Computed values

According to rev-vdW-DF2, TiMo3Se8 (Imm2) has an energy of formation of -0.74 eV/atom.
At the rev-vdW-DF2 level, PbMgF₄ (#31) shows an energy of formation of -2.95 eV/atom.
According to LAK, AgHfSi₂ (#129) (remark: doubtful: it includes the strain energy of another functional's geometry) has an energy of formation of -0.08 eV/atom.
At the PBE+D3(BJ) level, BP (#194) shows an energy of formation of 0.01 eV/atom. In the lab, BP (F-43m) shows a formation enthalpy of -115 kJ/mol, or -0.598 eV per atom (give or take 0.024, from β-rhombohedral boron and white phosphorus, at 298 K, by fluorine combustion calorimetry).
At the GGA-PBEsol level, Al₄NiCo₂Mn (#65) (Cmmm site ordering, fraction of unlike pairs = 43%) shows an energy of formation of -0.50 eV/atom.
At the GGA-PBEsol level, Zn3PbTe4 (P63mc) shows an energy of formation of -0.27 eV/atom.
At the r²SCAN level, CuAl (#187) (remark: doubtful: it includes the strain energy of another functional's geometry) shows an energy of formation of -0.14 eV/atom. In the lab, CuAl (η2, C2/m) shows a formation enthalpy of -39.9 kJ/mol, or -0.207 eV/atom.
At the GGA-PBEsol level, ordered Cd₀.₅Zn₀.₅Se₀.₅Te₀.₅ (#160) shows an energy of formation of -0.49 eV/atom.
At the MACE-MPA-0 (machine-learned potential) level, TaScSr₂O₆ (#25) shows an energy of formation of -3.30 eV/atom.
According to PET-OMat-S (machine-learned potential), InB₇N₈ (#44) (remark: doubtful: it includes the strain energy of another functional's geometry) has an energy of formation of -0.51 eV/atom.
According to rev-vdW-DF2, Ti₃SSe₅ (#156) (remark: doubtful: it includes the strain energy of another functional's geometry) has an energy of formation of -1.22 eV/atom.
According to r2SCAN+rVV10, SbB₃N₄ (#187) (remark: doubtful: it includes the strain energy of another functional's geometry) has an energy of formation of 1.06 eV/atom.
At the rSCAN level, Sr2ZrNbO6 (P4/mmm) (remark: doubtful: it includes the strain energy of another functional's geometry) shows an energy of formation of -3.30 eV/atom.
At the PW91 level, ordered SrZn₂.₅Cd₂.₅ (#187) shows an energy of formation of -0.20 eV/atom.
At the GGA-PBEsol level, B4PN3 (P-43m) shows an energy of formation of -0.64 eV/atom.
At the PBE+U level, Cd₈Ag₃Gd₂ (#121) shows an energy of formation of -0.12 eV/atom.
At the RPBE level, rock-salt ZnO shows an energy of formation of -1.16 eV/atom. Experimentally, ZnO (zincite, P63mc) has a formation enthalpy of -348.3 kJ/mol (298 K).
At the SevenNet-l3i5 (machine-learned potential) level, cubic TlCsCl₃ (#225) shows an energy of formation of -1.37 eV/atom.
At the WC level, PtRb₂Si₂ (#164) shows an energy of formation of 0.04 eV/atom.
At the r²SCAN level, PdRuGe₂ (#4) (remark: doubtful: it includes the strain energy of another functional's geometry) shows an energy of formation of -0.28 eV/atom.
According to PET-MAD-S 1.6 (machine-learned potential), ordered Sc₀.₆Ga₀.₄N (#12) has an energy of formation of -1.37 eV/atom.
At the GGA-PBE level, FePd₃ (#139) shows an energy of formation of -0.10 eV/atom. When FePd3 (Pm-3m) is measured, the formation enthalpy is -63.99 kJ/mol, or -0.1658 eV/atom (high-temperature direct synthesis calorimetry).
According to MACE-MPA-0 (machine-learned potential), Pt₃Co₃Mn₂ (#115) has an energy of formation of -0.20 eV/atom.
According to r²SCAN, NbSr₂ScO₆ (#123) has an energy of formation of -3.36 eV/atom.